We ran r2SCANh+D4 on an alpha-cadmium(II) sulfate(100) slab (13.0 Å film) and found that its theoretical VBM–CBM gap is 4.64 eV.
When Nb substituting for Ti (site 2 of 3) in TiSiC2 (space group P3m1) (1 in 9) is calculated with PBE (remark: doubtful: the moment doesn't fit the electron count, so bands are partly filled on this k-mesh), the total magnetic moment per cell is 0.750 Bohr magnetons and the maximum spin magnetic moment on a single atom is 0.090 Bohr magnetons.
We ran PET-MAD-S 1.6 (machine-learned potential) on MgO (space group F-43m) and found that its highest zone-center phonon frequency of the computed cell is 539.4 1/cm.
We ran rev-vdW-DF2 on a sheet of Ge2Sb2S5 (space group P-3m1) (2 layers) and found that its cleavage energy E_cl is 0.31 J m⁻².
We ran PET-OMat-S (machine-learned potential) on V(Ge)× in GeSi5 (space group No. 156) (24-atom cell, Ge-rich) and found that its E_f is 3.41 eV.
We ran PBEsol on a (001) slab of caesium iodide (CsI) (space group No. 225) (7.6 Å film) and found that its surface energy σ is 0.07 J m⁻².
We ran HSE06@PBE on the (110) surface of HfSiO4 (space group I41/amd) (4.7 Å film) and found that its electron affinity χ is 3.33 eV.
When Te(Bi)× in bismuth oxytelluride (Bi2O2Te) (space group No. 139) (25-atom cell, from the pure elements) is calculated with LDA, the E_f is 1.73 eV.
When the (100) surface of GeTiO4 (space group P-421m) (4.6 Å film) is calculated with r2SCAN, the E_vac − E_VBM is 8.54 eV.
We ran PBEsol on P(N) (site 3 of 3) in ordered Zr0.4Ti0.6N (space group No. 166) (6.67% P) and found that its D(E) averaged from about 0.4 eV below to about 0.4 eV above E_F is 0.388 states/eV per atom.
When As substituting for Te in WSTe (space group P-3m1) (under -2.25% of biaxial strain in the (0001) plane (on the ordered crystal's own axes), 1 in 8) is calculated with PBE+D3(BJ), the energy of substitution is 0.15 eV.
We ran r2SCAN on Ag2Ta8O21 (space group C2/m) and found that its lattice parameter along the a axis is 10.71 Å, its cell length b is 6.478 Å and its cell parameter along the c axis is 10.29 Å.
We ran r2SCAN on a two-dimensional structure of NiClBr (space group No. 160) (2 layers) and found that its magnetic moment is 0.67 μB per atom.
We ran PET-MAD-S 1.6 (machine-learned potential) on AlGa3P4 (space group P-43m) and found that its bulk modulus is 79 GPa.
When V(As)× (next to 6 Ag and 3 Ca) in CaAgAs (space group No. 157) (27-atom cell) is calculated with PBEsol (remark: doubtful), the total magnetic moment per cell is 0.001 Bohr magnetons and the maximum spin magnetic moment on a single atom is 0.000 Bohr magnetons.
When LaNiSi2 (space group Cmcm) is calculated with r2SCAN, the theoretical VBM–CBM gap is 0.00 eV.
When a cubic sodium tetraselenoantimonate(001) slab (18.5 Å film) is calculated with PBE, the E_vac − E_VBM is 5.62 eV.
We ran PBEsol+D3 on a two-dimensional structure of thallium gallium sulfide (TlGaS2) (space group No. 156) (2 layers) (remark: doubtful) and found that its E_vac − E_VBM is 6.44 eV.
When Br substituting for S in Hf2CS (space group R-3m) (1 in 7) is calculated with PBE, the lattice parameter along the a axis is 3.413 Å, the cell parameter along the c axis is 18.27 Å, the avg. dopant–NN distance (6 neighbors) is 2.801 Å and the change in average atomic volume is 1.730 %.
We ran r2SCAN on a BaGa4Sn(11-20) slab (space group No. 156) (9.5 Å film) and found that its E_vac − E_F is 3.35 eV.
When LaPtSb (space group F-43m) is calculated with PBEsol0, the theoretical VBM–CBM gap is 1.71 eV.
When TiNb2Mo2N5 (space group No. 156) is calculated with PET-OMat-S (machine-learned potential), the bulk modulus is 312 GPa.
We ran SevenNet-0 (machine-learned potential) on Cu substituting for Pt in PtZn2 (space group Fm-3m) (1 in 8) and found that its energy of substitution is 1.27 eV.
We ran r2SCAN on Sr(Na) in monoclinic caustic soda (1 in 16) (remark: doubtful) and found that its total magnetic moment per cell is 0.111 Bohr magnetons and its maximum spin magnetic moment on a single atom is 0.002 Bohr magnetons.
When stannic oxide (SnO2) (space group No. 152) is calculated with PBEsol (remark: doubtful: it includes the strain energy of another functional's geometry), the enthalpy of formation is -1.30 eV per atom. Experimentally, SnO2 (tetragonal, P42/mnm) has a formation enthalpy of -581 kJ/mol (293 K).
When the (010) surface of BaSb2 (space group C2/m) (5.1 Å film) is calculated with PBE, the E_vac − E_F is 3.82 eV.
When In2AlP3 (space group No. 156) is calculated with HSE06, the theoretical max. energy gap near E_F is 2.055 eV and the theoretical highest occupied to lowest unoccupied eigenvalue gap is 2.055 eV.
When As substituting for Si in VCoSi (space group F-43m) (1 in 8) is calculated with r2SCAN (remark: doubtful: it includes the strain energy of another functional's geometry), the energy of substitution is 0.43 eV.
When B1 sodium fluoride is calculated with r2SCAN+D3(BJ), the polycrystalline longitudinal sound velocity is 6.037 km s⁻¹, the v_t (polycrystal) is 3.555 km s⁻¹ and the θ_D^el is 512.3 K. In the lab, it shows a longitudinal speed of sound of 5.666 km/s (isotropic speed), a transverse speed of sound of 3.33 km/s (isotropic speed) and a Debye temperature of 491 K.
We ran PBE on a sheet of HfSeS and found that its E_vac − E_VBM is 5.80 eV.
When the (010) surface of GaAl2PAs2 (space group Imm2) (6.0 Å film) is calculated with PBE+D3(BJ), the theoretical VBM–CBM gap is 0.44 eV.
When a two-dimensional structure of BiScInSbTe6 is calculated with PET-MAD-S 1.6 (machine-learned potential), the mixing enthalpy ΔH_mix with respect to BiIn2SbTe6 and BiSc2SbTe6 in the same 2D structure is 1.849 meV per atom.